Computed values

With HSE06 hybrid DFT, we obtain for 2H-SiC in P63mc an average volume per atom of 10.3 A^3/atom. Experiment gives it a volume of 10.34 Å³/atom (diffraction).